First-principles data

* monoclinic AlGaO3: PET-OMAD-S (machine-learned potential) volume per atom 10 Å3/atom
* Ti2InS (R3m): RPA@r2SCAN enthalpy of formation -0.9 eV/atom
* monoclinic Cs2Pb2BrCl5 (Cm): HSE06 average distance between Br and its 2 nearest neighbours 3.052 Å, average distance between Cl and its 2 nearest neighbours 2.922 Å
* monoclinic Li2AlIrO4 (P2/m), (100)-plane biaxial strain: -2%: vdW-DF-cx volume per atom 9 Å3/atom
* hexagonal Ni2C (P-62m): N12 volume per atom 8 Å3/atom
* monoclinic Sr4As2ClBr (P2/m): r2SCAN enthalpy of formation -1.9 eV/atom
* trigonal HgMg3Se3Te (P3m1), (11-20)-plane biaxial strain: -1.2%: HSE06 (remark: without LO-TO splitting) highest Γ-point phonon frequency 295 cm^-1
* tetragonal LiH4WNS4 (I-4): rVV10 m_e* 0.92 m_0
* FeSi-type CrSi: LDA lowest zone-center optical phonon frequency (negative if imaginary) 181.7 cm^-1
* hexagonal MgNi2Cu3 (P6/mmm): EAM (force field) VRH shear modulus G 45.75 GPa, aggregate Young's modulus Y (VRH) 123.2 GPa, single-crystal elastic constant C11 196.1 GPa, single-crystal elastic constant C12 99.69 GPa, single-crystal elastic constant C13 100.7 GPa, single-crystal elastic constant C33 208.9 GPa
* tetragonal CsRbLi2Te2 (P4mm), at the lattice parameters of CsKLi2Te2: PBEsol (remark: without LO-TO splitting) highest Γ-point phonon frequency 322 cm^-1
* Ga3AlAs2Sb2 (Pmm2): r2SCAN volume per atom 26 Å3/atom
* Sr2CdO3 (Imm2), +0.8% biaxial strain in the (001) plane: r2SCAN computed smallest valence-to-conduction band gap at the same k-point 2.211 eV
* trigonal WTa2Mo6 (P-31m): HSE12s+SOC volume per atom 16 Å3/atom
* rhombohedral BiSeCl (R3m): rev-vdW-DF2 computed bandgap energy 1.3 eV
* cubic FeRuRhGe (F-43m): r2SCAN D(E) averaged from about 0.2 eV below to about 0.2 eV above E_F 0.530 states/eV per atom, average band velocity magnitude at E_F 2.727 10⁵ m/s, spin polarization P close to the Fermi level -45.31 %, maximum site-projected spin moment 3.295 μB
* thortveitite-type Sc2Ge2O7, (100)-plane biaxial strain: +1.5%: PBEsol ΔE vs. the undeformed cell 3.023 meV/atom, average in-plane stress (tensile positive) 2.579 GPa
* Ir10NiPt (I4/mmm): MS-B86bl D(E) averaged from about 0.4 eV below to about 0.4 eV above E_F 1.036 states/eV per atom
* cubic Hf3GeO8 (P-43m): PET-OMAD-S (machine-learned potential) (remark: without LO-TO splitting) highest Γ-point phonon frequency 730 cm^-1
* Rb2LiAlCl6 (Fm-3m): PBEsol VRH shear modulus G 15.18 GPa, aggregate Young's modulus Y (VRH) 38.30 GPa, single-crystal elastic constant C11 41.81 GPa, single-crystal elastic constant C12 19.21 GPa, single-crystal elastic constant C44 18.51 GPa
* KLiCdS2 (I-4m2): LDA m_e* 0.23 m_0
* Zr2SSeTe2 (P3m1), +0.8% uniaxial strain along [11-20]: optB88-vdW D(E) averaged from about 0.2 eV below to about 0.2 eV above E_F 0.524 states/eV per atom, ΔE vs. the undeformed cell 0.231 meV/atom, uniaxial stress (tension positive) 0.415 GPa
* cubic TiAuIn (F-43m): GW (G₀W₀@HSE06) computed bandgap energy 0.6 eV
* rhombohedral GaAl5N5As (R3): PET-OMAD-S (machine-learned potential) (remark: without LO-TO splitting) highest Γ-point phonon frequency 691 cm^-1
* orthorhombic La2PtAgZn4 (Amm2): SevenNet-l3i5 (machine-learned potential) compression modulus 75 GPa
* tetragonal TaMoN (P4/nmm): HSE06 (remark: doubtful: it includes the strain energy of another functional's geometry) enthalpy of formation -0.9 eV/atom
* orthorhombic Ga3AlP4 (Amm2), at the lattice parameters of Ga3AlAs4: DD-RSH-CAM computed bandgap energy 2.0 eV
* rhombohedral In4PSb3 (R3m): PBEsol D(E) averaged from about 0.2 eV below to about 0.2 eV above E_F 0.052 states/eV per atom, VRH shear modulus G 21.58 GPa, aggregate Young's modulus Y (VRH) 56.08 GPa, single-crystal elastic constant C11 78.35 GPa, single-crystal elastic constant C12 32.35 GPa, single-crystal elastic constant C13 27.67 GPa
* MoIr (P4/mmm): LDA D(E) averaged from about 0.2 eV below to about 0.2 eV above E_F 0.534 states/eV per atom, average band velocity magnitude at E_F 7.191 10⁵ m/s
* trigonal CdZn2Se3 (P3m1), pressure: 1.5 GPa: PET-OMAD-S (machine-learned potential) (remark: without LO-TO splitting) highest Γ-point phonon frequency 233 cm^-1
* β-HgS (F-43m), (001)-plane biaxial strain: +1%: LDA+SOC (remark: doubtful: the gap is so narrow that the bands may be crossed or inverted) computed smallest valence-to-conduction band gap at the same k-point 0.071 eV [measured: HgS (F-43m): optical gap = 0.54 eV (film, absorption edge from transmission and reflection)]
* hexagonal PdO2 (P63mc): PET-OMat-S+D3(BJ) (machine-learned potential) single-crystal elastic constant C44 13.14 GPa, VRH Poisson's ratio 0.261